Relaxed structures from a DFT study of Ce on Mg's site in MgF2 (P42/mnm)

They can include metastable forms and reference structures, such as a clean host or a free molecule. Learned potentials proposed many of the starting structures, and made any amorphous part.

A periodic cell (CeF52Mg25, charge -1, net moment 3 μB), relaxed in HSE06 with forces of up to 0.22 eV/Å left:
78
Lattice="9.2388 0 -3.0447 0 4.6194 -9.1341 4.6194 9.2388 0" pbc="T T T"
F 8.404 10.154 -10.661
Mg 6.892 6.933 -10.629
F 10.15 8.319 -10.637
Mg 11.382 11.459 -10.572
F 9.917 12.813 -10.489
F 8.259 5.585 -10.366
F 1.601 6.14 -9.179
Mg 4.639 9.329 -9.17
Ce 4.63 13.624 -9.174
Mg 4.541 4.66 -9.1
F 5.956 6.039 -9.101
F 10.633 6.044 -9.148
F 3.29 7.896 -9.133
F 7.789 7.859 -9.11
Mg 9.204 9.199 -9.115
F 6.29 10.383 -9.134
F 7.731 12.526 -9.065
F 12.396 12.463 -9.111
Mg 9.211 4.636 -8.977
F 10.62 10.565 -9.045
F 12.977 10.202 -7.699
F 5.51 3.722 -7.618
F 3.7 5.549 -7.559
Mg 6.895 6.939 -7.601
Mg 11.528 6.909 -7.636
Mg 2.362 6.995 -7.611
F 5.49 8.319 -7.624
F 10.108 8.285 -7.621
F 8.385 10.144 -7.585
F 3.691 10.192 -7.606
Mg 6.952 11.467 -7.59
Mg 11.542 11.562 -7.588
F 8.326 5.566 -7.521
F 1.026 3.601 -7.157
F 3.324 3.144 -6.071
F 7.806 3.297 -6.114
Mg 4.635 4.604 -6.086
F 6.02 6.013 -6.083
F 10.659 6.035 -6.083
F 7.829 7.841 -6.104
F 3.213 7.867 -6.093
Mg 4.62 9.246 -6.134
Mg 9.25 9.228 -6.084
F 6.098 10.543 -6.066
F 10.609 10.675 -6.094
Mg 9.274 4.636 -6.037
F 12.939 10.278 -4.888
F 5.556 8.314 -4.665
F 10.165 8.309 -4.651
Mg 2.351 2.299 -4.593
Mg 6.935 2.339 -4.588
F 5.568 3.732 -4.567
F 10.174 3.701 -4.561
F 3.709 5.513 -4.601
F 8.319 5.481 -4.554
Mg 6.959 6.925 -4.573
Mg 11.674 6.995 -4.571
F 0.942 3.737 -4.487
F 8.364 10.105 -4.529
F 3.225 7.88 -3.232
Mg 4.657 9.254 -3.189
F 6.078 1.368 -3.053
F 1.412 1.503 -3.104
F 3.29 3.213 -3.118
Mg 4.641 4.634 -3.075
F 10.665 5.939 -3.06
F 6.052 6.002 -3.063
F 8.006 7.705 -3.116
F 7.864 3.182 -3.026
Mg 9.26 4.594 -3.045
Mg 9.33 9.149 -3.035
F 11.814 8.084 -2.794
F 5.95 8.508 -1.96
F 3.776 0.947 -1.573
Mg 2.409 2.378 -1.585
F 5.526 3.698 -1.565
F 3.633 5.401 -1.603
Mg 6.97 6.911 -1.532

A periodic cell (CeF52Mg25, charge +2), relaxed in DD-RSH-CAM with forces of up to 0.24 eV/Å left:
78
Lattice="9.2388 0 -3.0447 0 4.6194 -9.1341 4.6194 9.2388 0" pbc="T T T"
F 10.184 8.309 -10.657
F 8.387 5.473 -10.609
Mg 6.866 6.992 -10.642
F 8.361 10.079 -10.607
Mg 11.42 11.459 -10.586
F 10.09 12.918 -10.629
F 10.649 6.032 -9.155
Mg 4.602 9.3 -9.157
F 12.42 12.475 -9.156
Mg 4.626 4.666 -9.133
F 6.03 6.043 -9.147
F 1.512 6.092 -9.137
F 7.853 7.791 -9.146
F 3.25 7.877 -9.14
Mg 9.285 9.141 -9.109
F 10.614 10.604 -9.081
F 5.891 10.902 -9.143
F 7.629 12.593 -9.14
Ce 4.82 13.654 -9.129
Mg 9.223 4.638 -8.925
F 5.549 8.407 -7.677
F 12.962 10.192 -7.699
F 5.481 3.709 -7.635
F 3.711 5.553 -7.617
Mg 2.427 7.032 -7.555
Mg 6.921 6.951 -7.604
F 10.164 8.297 -7.585
F 8.365 10.092 -7.642
F 3.7 10.184 -7.63
Mg 11.523 11.564 -7.602
F 8.304 5.518 -7.527
Mg 7.064 11.464 -7.548
F 0.981 3.649 -7.324
Mg 4.656 9.272 -6.152
F 3.267 3.196 -6.078
F 7.819 3.187 -6.068
Mg 4.629 4.642 -6.093
F 6.018 6.043 -6.108
F 10.623 5.982 -6.13
F 7.847 7.834 -6.096
F 3.25 7.878 -6.055
Mg 9.262 9.212 -6.074
F 6.084 10.625 -6.089
F 10.657 10.63 -6.075
Mg 9.215 4.583 -6.028
Mg 2.343 2.304 -4.561
Mg 6.857 2.353 -4.571
F 5.527 3.748 -4.562
F 3.725 5.554 -4.584
Mg 11.423 6.833 -4.623
Mg 2.326 6.924 -4.563
Mg 6.95 6.922 -4.6
F 5.545 8.346 -4.647
F 10.156 8.313 -4.553
F 8.365 10.141 -4.558
F 13.007 10.095 -4.614
F 0.899 3.686 -4.492
F 10.171 3.696 -4.543
F 8.339 5.488 -4.531
Mg 4.608 9.265 -3.257
F 3.259 3.253 -3.084
Mg 4.625 4.68 -3.073
F 6.068 6.013 -3.063
F 7.883 7.798 -3.064
F 1.426 1.409 -3.019
F 6.08 1.369 -3.028
F 7.868 3.136 -3.036
Mg 9.243 4.57 -3.031
F 10.61 5.989 -3.032
F 3.212 7.844 -3.017
F 12.354 7.757 -3.033
Mg 9.24 9.23 -3.046
F 5.605 8.277 -1.811
Mg 2.423 2.419 -1.584
Mg 7.053 6.836 -1.598
F 3.728 0.936 -1.53
F 5.534 3.799 -1.525
F 3.695 5.566 -1.537

A periodic cell (CeF52Mg25, charge +1, net moment 1 μB), relaxed in DD-RSH-CAM:
78
Lattice="9.2388 0 -3.0447 0 4.6194 -9.1341 4.6194 9.2388 0" pbc="T T T"
Mg 6.856 6.975 -10.598
F 10.157 8.31 -10.637
F 8.321 10.08 -10.636
Mg 11.427 11.439 -10.614
F 10.103 12.918 -10.632
F 8.257 5.572 -10.351
Mg 4.643 9.307 -9.153
F 12.417 12.444 -9.155
Mg 4.61 4.645 -9.13
F 10.661 6.038 -9.148
F 5.971 6.067 -9.107
F 1.614 6.183 -9.147
F 3.296 7.915 -9.14
F 7.799 7.851 -9.111
Mg 9.236 9.181 -9.11
F 10.6 10.603 -9.099
F 5.974 10.784 -9.14
F 7.74 12.526 -9.142
Mg 9.238 4.613 -8.93
F 12.962 10.177 -7.704
F 5.492 3.716 -7.633
F 3.721 5.547 -7.6
Mg 6.915 6.941 -7.592
Mg 2.43 7.031 -7.575
F 10.14 8.309 -7.598
F 5.545 8.389 -7.648
F 8.333 10.119 -7.625
F 3.703 10.161 -7.624
Mg 7.003 11.518 -7.564
Mg 11.519 11.554 -7.623
F 8.315 5.524 -7.523
F 0.957 3.66 -7.33
F 3.265 3.197 -6.067
F 7.779 3.24 -6.11
Mg 4.626 4.633 -6.094
F 6.022 6.028 -6.093
F 10.62 5.981 -6.122
F 7.843 7.827 -6.085
F 3.243 7.876 -6.057
Mg 9.235 9.226 -6.089
Mg 4.653 9.27 -6.147
F 6.08 10.623 -6.073
F 10.591 10.665 -6.117
Mg 9.211 4.587 -6.034
F 12.894 10.208 -4.878
F 5.552 8.333 -4.658
Mg 2.345 2.302 -4.56
Mg 6.852 2.345 -4.623
F 5.528 3.741 -4.553
F 10.159 3.691 -4.556
F 3.721 5.549 -4.584
Mg 11.437 6.825 -4.605
Mg 2.311 6.929 -4.569
Mg 6.948 6.914 -4.586
F 10.145 8.31 -4.581
F 0.902 3.677 -4.476
F 8.316 5.465 -4.529
F 8.373 10.142 -4.547
Mg 4.629 9.238 -3.251
F 3.263 3.254 -3.084
Mg 4.622 4.681 -3.071
F 6.057 6.014 -3.068
F 7.887 7.793 -3.07
Mg 9.255 9.209 -3.051
Ce 9.214 0.024 -3.045
F 6.137 1.323 -3.041
F 1.45 1.41 -3.025
F 7.901 3.056 -3.04
Mg 9.222 4.55 -3.027
F 10.568 5.943 -3.041
F 12.259 7.668 -3.035
F 3.203 7.816 -3.035
F 5.593 8.295 -1.803
F 3.768 0.94 -1.552
Mg 2.442 2.416 -1.568
Mg 6.999 6.887 -1.576
F 5.539 3.776 -1.55
F 3.703 5.543 -1.544

A periodic cell (CeF52Mg25, net moment 2 μB), relaxed in DD-RSH-CAM:
78
Lattice="9.2388 0 -3.0447 0 4.6194 -9.1341 4.6194 9.2388 0" pbc="T T T"
Mg 6.882 6.949 -10.621
F 10.144 8.319 -10.629
F 8.336 10.11 -10.638
Mg 11.439 11.453 -10.617
F 10.113 12.932 -10.634
F 8.235 5.603 -10.256
Mg 4.658 9.296 -9.154
Mg 4.609 4.643 -9.13
F 5.949 6.08 -9.101
F 10.674 6.054 -9.125
F 1.64 6.204 -9.136
F 3.296 7.929 -9.137
F 7.777 7.881 -9.102
Mg 9.217 9.2 -9.112
F 10.6 10.605 -9.103
F 6.044 10.678 -9.141
F 12.404 12.431 -9.134
F 7.821 12.478 -9.137
Mg 9.233 4.617 -8.952
F 12.96 10.17 -7.716
F 5.506 3.728 -7.632
F 3.727 5.546 -7.588
Mg 6.914 6.937 -7.6
Mg 2.413 7.027 -7.574
F 10.132 8.317 -7.6
F 5.533 8.365 -7.632
F 8.333 10.129 -7.613
F 3.714 10.162 -7.625
Mg 6.98 11.539 -7.58
Mg 11.521 11.551 -7.614
F 8.319 5.533 -7.514
F 1 3.637 -7.208
F 3.292 3.178 -6.057
F 7.766 3.259 -6.112
Mg 4.633 4.622 -6.092
F 6.026 6.026 -6.09
F 10.62 5.979 -6.119
F 7.837 7.831 -6.091
F 3.242 7.878 -6.062
Mg 9.228 9.236 -6.089
Mg 4.654 9.27 -6.145
F 6.097 10.598 -6.068
F 10.57 10.679 -6.123
Mg 9.208 4.588 -6.037
F 12.861 10.22 -4.973
F 5.545 8.324 -4.668
Mg 2.34 2.307 -4.566
Mg 6.879 2.321 -4.601
F 5.528 3.73 -4.569
F 10.147 3.695 -4.557
F 3.731 5.541 -4.579
Mg 11.447 6.829 -4.606
Mg 2.312 6.929 -4.567
Mg 6.949 6.92 -4.582
F 10.137 8.312 -4.593
F 0.901 3.688 -4.466
F 8.331 5.492 -4.549
F 8.355 10.129 -4.548
Mg 4.629 9.24 -3.234
F 3.261 3.253 -3.078
Mg 4.645 4.657 -3.069
F 6.086 5.977 -3.079
F 3.189 7.804 -3.053
F 7.913 7.779 -3.08
F 1.457 1.427 -3.044
F 6.041 1.38 -3.045
F 7.818 3.181 -3.041
Mg 9.204 4.562 -3.026
F 10.567 5.929 -3.042
F 12.224 7.651 -3.045
Mg 9.254 9.214 -3.05
F 5.626 8.254 -1.925
Mg 2.425 2.407 -1.562
F 3.719 5.539 -1.551
Mg 6.982 6.907 -1.559
F 3.749 0.926 -1.548
F 5.526 3.747 -1.542
Ce 0.003 0.002 -0.004

A periodic cell (CeF52Mg25, charge -1, net moment 1 μB), relaxed in DD-RSH-CAM with forces of up to 0.17 eV/Å left:
78
Lattice="9.2388 0 -3.0447 0 4.6194 -9.1341 4.6194 9.2388 0" pbc="T T T"
F 8.472 10.191 -10.772
Mg 6.888 6.926 -10.625
F 10.136 8.339 -10.623
Mg 11.4 11.458 -10.623
F 10.06 12.925 -10.59
F 8.265 5.513 -10.441
Mg 4.767 9.544 -9.164
Mg 4.578 4.655 -9.116
F 5.969 6.049 -9.107
F 10.629 6.125 -9.108
F 1.607 6.163 -9.142
F 7.864 7.734 -9.104
F 3.304 7.956 -9.144
Mg 9.089 9.272 -9.108
F 6.774 10.014 -9.128
F 10.552 10.648 -9.083
F 7.776 12.534 -9.117
F 12.403 12.456 -9.133
Ce 4.796 13.531 -9.141
Mg 9.213 4.695 -8.956
F 12.93 10.187 -7.695
Mg 6.902 11.425 -7.653
F 5.508 3.747 -7.612
F 3.723 5.575 -7.58
Mg 6.875 6.954 -7.588
Mg 11.537 6.964 -7.609
Mg 2.4 7.07 -7.599
F 5.49 8.347 -7.604
F 10.125 8.349 -7.604
Mg 11.5 11.564 -7.614
F 8.272 5.528 -7.508
F 3.571 10.103 -7.539
F 8.465 10.22 -7.473
F 1.12 3.798 -7.125
F 3.303 3.168 -6.057
F 7.804 3.225 -6.099
Mg 4.606 4.62 -6.085
F 6.01 6.03 -6.07
F 10.584 6.035 -6.131
F 7.822 7.84 -6.092
Mg 9.259 9.233 -6.06
Mg 4.612 9.264 -6.144
F 6.058 10.603 -6.053
F 10.656 10.65 -6.074
Mg 9.212 4.602 -6.046
F 3.237 7.861 -6.041
F 12.938 10.169 -4.793
F 5.522 8.348 -4.664
Mg 2.34 2.331 -4.597
Mg 6.918 2.306 -4.579
F 5.548 3.719 -4.576
F 10.161 3.707 -4.577
F 3.704 5.534 -4.584
F 8.321 5.475 -4.561
Mg 11.465 6.847 -4.603
Mg 6.943 6.938 -4.562
F 10.108 8.293 -4.603
F 0.898 3.744 -4.479
F 8.358 10.128 -4.528
Mg 4.639 9.321 -3.229
F 1.421 1.516 -3.084
F 3.27 3.223 -3.109
Mg 4.63 4.632 -3.079
Mg 9.254 4.554 -3.051
F 10.616 5.924 -3.087
F 6.054 5.978 -3.1
F 7.924 7.752 -3.089
F 6.073 1.348 -3.047
F 7.863 3.137 -3.037
F 3.204 7.842 -3.039
F 12.049 7.847 -3.028
Mg 9.245 9.185 -3.036
F 5.783 8.448 -2.007
F 3.593 5.457 -1.656
F 3.754 0.947 -1.552
F 5.521 3.715 -1.587
Mg 2.439 2.429 -1.546
Mg 6.899 6.801 -1.486

A periodic cell (CeF52Mg25, charge -2, net moment 2 μB), relaxed in DD-RSH-CAM with forces of up to 0.28 eV/Å left:
78
Lattice="9.2388 0 -3.0447 0 4.6194 -9.1341 4.6194 9.2388 0" pbc="T T T"
F 8.518 10.246 -10.836
Mg 6.895 6.924 -10.625
F 10.115 8.354 -10.626
Mg 11.336 11.44 -10.566
F 9.924 12.867 -10.503
F 8.253 5.534 -10.414
F 1.58 6.172 -9.18
Mg 4.681 9.588 -9.198
Mg 4.532 4.663 -9.092
F 5.951 6.045 -9.1
F 10.615 6.083 -9.141
F 7.843 7.736 -9.105
F 3.29 7.933 -9.138
Mg 8.987 9.331 -9.101
F 6.952 10.057 -9.131
F 12.37 12.455 -9.082
F 7.717 12.556 -9.062
Ce 4.72 13.464 -9.147
Mg 9.197 4.661 -8.973
F 10.508 10.643 -9.025
F 12.953 10.185 -7.68
F 5.49 3.746 -7.596
F 3.693 5.569 -7.571
Mg 11.492 6.946 -7.646
Mg 6.869 6.959 -7.6
Mg 2.348 7.056 -7.627
F 10.074 8.339 -7.648
F 5.5 8.377 -7.616
Mg 6.899 11.407 -7.63
Mg 11.51 11.556 -7.585
F 8.287 5.542 -7.523
F 3.508 10.087 -7.467
F 8.474 10.237 -7.384
F 1.068 3.665 -7.089
F 7.81 3.266 -6.108
Mg 4.601 4.616 -6.085
Mg 9.255 4.643 -6.056
F 6.005 6.033 -6.09
F 10.603 6.08 -6.12
F 3.221 7.825 -6.078
F 7.835 7.827 -6.103
Mg 4.596 9.241 -6.129
F 10.673 10.656 -6.059
F 3.297 3.171 -6.042
Mg 9.301 9.203 -6.048
F 6.07 10.562 -6.039
F 12.965 10.233 -4.831
F 5.539 8.328 -4.665
Mg 2.35 2.297 -4.6
Mg 6.96 2.321 -4.579
F 5.567 3.719 -4.591
F 10.171 3.71 -4.598
F 3.697 5.509 -4.603
F 8.33 5.474 -4.58
Mg 6.96 6.931 -4.581
Mg 11.691 6.948 -4.571
F 10.188 8.309 -4.61
F 0.92 3.76 -4.477
F 8.384 10.094 -4.524
F 7.972 7.739 -3.151
F 3.192 7.889 -3.241
Mg 4.65 9.266 -3.19
F 1.421 1.515 -3.106
F 3.31 3.159 -3.139
Mg 4.64 4.609 -3.095
Mg 9.301 4.584 -3.078
F 10.684 5.939 -3.107
F 6.066 5.977 -3.132
F 6.08 1.371 -3.043
F 7.877 3.165 -3.035
Mg 9.299 9.157 -3.027
F 11.853 8.025 -2.767
F 5.954 8.513 -1.999
F 3.496 5.29 -1.738
F 3.766 0.953 -1.554
Mg 2.43 2.412 -1.567
F 5.55 3.727 -1.587
Mg 6.897 6.814 -1.502

A periodic cell (CeF52Mg25, charge -1, net moment 3 μB), relaxed in DD-RSH-CAM:
78
Lattice="9.2388 0 -3.0447 0 4.6194 -9.1341 4.6194 9.2388 0" pbc="T T T"
F 8.383 10.133 -10.654
Mg 6.888 6.933 -10.621
F 10.139 8.316 -10.635
Mg 11.38 11.449 -10.565
F 9.932 12.842 -10.496
F 8.217 5.573 -10.305
F 1.64 6.156 -9.18
Mg 4.648 9.315 -9.165
Mg 4.548 4.657 -9.101
F 10.651 6.048 -9.14
F 5.948 6.059 -9.089
F 3.299 7.9 -9.133
F 7.78 7.862 -9.105
Mg 9.201 9.197 -9.114
F 6.24 10.454 -9.122
F 12.389 12.437 -9.099
F 7.734 12.511 -9.073
Mg 9.223 4.624 -8.978
F 10.607 10.575 -9.05
F 12.98 10.182 -7.709
F 5.497 3.725 -7.615
F 3.714 5.543 -7.563
Mg 6.905 6.936 -7.598
Mg 2.372 6.996 -7.612
F 5.508 8.339 -7.619
F 10.106 8.297 -7.624
F 8.37 10.128 -7.586
F 3.698 10.167 -7.602
Mg 6.959 11.483 -7.576
Mg 11.539 11.555 -7.588
F 8.339 5.555 -7.523
F 1.013 3.598 -7.171
F 3.312 3.151 -6.063
F 7.788 3.301 -6.121
Mg 4.638 4.608 -6.086
F 6.032 6.017 -6.084
F 10.669 6.036 -6.079
F 7.834 7.828 -6.101
F 3.219 7.857 -6.101
Mg 4.631 9.246 -6.135
Mg 9.251 9.226 -6.086
F 6.103 10.562 -6.061
F 10.602 10.685 -6.104
Mg 9.269 4.635 -6.039
F 12.929 10.302 -4.958
F 5.557 8.321 -4.671
Mg 2.358 2.301 -4.584
Mg 6.93 2.342 -4.598
F 5.557 3.732 -4.567
F 10.167 3.703 -4.564
F 3.723 5.508 -4.599
F 8.332 5.478 -4.556
Mg 2.293 6.911 -4.593
Mg 6.963 6.924 -4.575
Mg 11.662 6.981 -4.565
F 10.163 8.32 -4.647
F 0.932 3.738 -4.482
F 8.379 10.107 -4.536
F 3.217 7.864 -3.243
Mg 4.656 9.242 -3.199
F 6.088 1.367 -3.052
F 1.439 1.499 -3.105
F 3.288 3.218 -3.108
Mg 4.645 4.638 -3.073
F 6.066 6.002 -3.072
F 7.998 7.711 -3.12
F 7.849 3.182 -3.029
Mg 9.251 4.587 -3.043
F 10.647 5.92 -3.042
Mg 9.323 9.155 -3.037
F 11.82 8.009 -2.797
F 5.94 8.498 -1.974
F 3.783 0.944 -1.569
Mg 2.417 2.382 -1.585
F 5.535 3.714 -1.561
F 3.657 5.399 -1.594
Mg 6.971 6.918 -1.546
Ce 4.607 9.049 -0.043
